DFT results

We ran DFT-PBEsol on Pb2HfTiO6 (P4mm) (remark: doubtful: it includes the strain energy of another functional's geometry) and found that its ΔHf is -2.49 eV per atom.
We ran DFT-PBE on orthorhombic ordered Mg0.25Cd0.75S (Amm2) and found that its ΔHf is -0.85 eV per atom.
We ran DFT-PBE on a two-dimensional crystal of Bi4Sb2Te9 and found that its ΔHf is -0.21 eV per atom.
We ran DFT-PBEsol on Si3GeSn2 (Imm2) and found that its ΔHf is 0.12 eV per atom.
We ran DFT-PBE on rhombohedral B4P2AsSb (R3m) and found that its ΔHf is -0.01 eV per atom.
We ran DFT (LDA) on Zr4Mo2CN (P-3m1) (remark: doubtful: it includes the strain energy of another functional's geometry) and found that its ΔHf is -0.51 eV per atom.
We ran DFT-PBE on orthorhombic CoNiSi (Pnma) and found that its ΔHf is -0.50 eV per atom.
Experiment gives ZnS (F-43m) a formation enthalpy of -205.98 kJ/mol, or -1.0674 eV/atom (298 K, more stable of two crystalline forms). We ran r2SCAN+D3(BJ) on hexagonal ZnS (zinc sulphide) (P6_3/mmc) and found that its ΔHf is -0.72 eV per atom.
We ran DFT-r2SCAN on orthorhombic ordered Sn0.5Ge0.5 (Imm2) and found that its ΔHf is 0.07 eV per atom.
When HfVW (Imma) is calculated with DFT-r2SCAN (remark: doubtful: it includes the strain energy of another functional's geometry), the ΔHf is -0.11 eV per atom.
Experiment gives Mn2Ta (P63/mmc) a formation enthalpy of -43 kJ/mol (give or take 0.026, by direct synthesis calorimetry). When C14 Mn2Ta is calculated with MACE-MPA-0 (machine-learned potential), the ΔHf is -0.29 eV per atom.
We ran DFT-PBE on MgZnO2 (Fd-3m) (remark: doubtful: it includes the strain energy of another functional's geometry) and found that its ΔHf is -1.96 eV per atom.
We ran DFT-PBEsol on tetragonal Al2BiLaO6 (P4/nbm) and found that its ΔHf is -2.82 eV per atom.
We ran PBE+D3(BJ) on hexagonal W3NbS8 (P-6m2) and found that its ΔHf is -1.01 eV per atom.
When orthorhombic WTa2Ge3 (Cmcm) is calculated with r2SCAN+D3(BJ) (remark: doubtful: it includes the strain energy of another functional's geometry), the ΔHf is 0.34 eV per atom.
Measurements on TeO2 (P41212) find a formation enthalpy of -322.7 kJ/mol. When TeO2 (P212121) is calculated with SevenNet-l3i5 (machine-learned potential), the ΔHf is -1.02 eV per atom.
When rhombohedral ordered Sn0.2Si0.8C (R3m) is calculated with PET-OMat-S (machine-learned potential), the ΔHf is 0.06 eV per atom.
When trigonal Al10TiNb (P312) is calculated with vdW-DF-cx, the ΔHf is -0.19 eV per atom.
When cubic GaCr3O (Pm-3m) is calculated with SCAN, the ΔHf is -0.24 eV per atom.
When trigonal AlCoMo (P31m) is calculated with MACE-MPA-0 (machine-learned potential), the ΔHf is -0.03 eV per atom.
When rhombohedral Al3Ni3TaTi (R3m) is calculated with DFT-PBEsol, the ΔHf is -0.43 eV per atom.
When hexagonal Ga2Al2Ni7 (P-6m2) is calculated with vdW-DF (remark: doubtful: it includes the strain energy of another functional's geometry), the ΔHf is -0.32 eV per atom.
We ran DFT-PBEsol on B2 PdMn (remark: not the ground state) and found that its ΔHf is -0.05 eV per atom.
We ran PET-OMat-S (machine-learned potential) on tetragonal Zn2Na2CSe (P4mm) and found that its ΔHf is -0.03 eV per atom.